* Hf2 Pd1 [Fm-3m, no. 225], with the lattice vectors of PdAl2: PET-MAD-S 1.6 (machine-learned potential) (remark: without LO-TO splitting) top zone-centre optical mode 237 cm⁻¹
* Al1 K1 O6 Zr2 [Fm-3m, no. 225]: MACE-MPA-0 (machine-learned potential) average volume per atom 15 Å3/atom
* Lu2 O9 Sc3 Y1 [P3m1, no. 156], biaxially strained by -3% in the (0001) plane: r2SCAN meta-GGA hole effective mass m_h* harmonically averaged over directions 0.985 m0, strain energy E_s 22.90 meV atom⁻¹, average in-plane normal stress (+ tensile, − compressive) -10.04 GPa
* Ge1 Se1, free-standing 2D crystal: DFT (PBE) E_vac − E_VBM 4.5 eV
* 2H-BaMnO3 [P63/mmc, no. 194]: DFT (PBE) (remark: not the ground state) max. atomic spin moment m_s 2.450 μ_B [experiment: ordered moment = 1.31 μB (for Mn, 1.7 K, neutron powder diffraction)]
* Ni1 Pd1 Pt1 Si1 [Pmc21, no. 26]: LAK computed E_gap 0.0 eV
* Mg3 S1 Se2 [P3m1, no. 156]: LDA (VWN) hole effective mass m_h* harmonically averaged over directions 0.560 m0
* orthorhombic MgSiN2 [Pna21, no. 33], with the lattice vectors of MnSiN2: DFT (PBEsol) electron band mass 0.37 m0
* In1 Li1 Se2 [Pna21, no. 33], (010) in-plane biaxial strain of -3%, no out-of-plane cell relaxation: DFT (PBEsol) static dielectric constant 9 [experiment: unstrained In1 Li1 Se2 (orthorhombic, Pna21): static permittivity = 8.5]
* CuBiSeCl2 [Cmcm]: MACE-MPA-0+D3(BJ) (machine-learned potential) ΔH_f -0.7 eV/atom
* Co1 Cu1 Se1 Te1, free-standing 2D crystal: DFT (PBE) (remark: doubtful) ΔH_f 0.0 eV/atom
* L12 InPt3 [Pm-3m]: DFT (PBE) bulk modulus K 198 GPa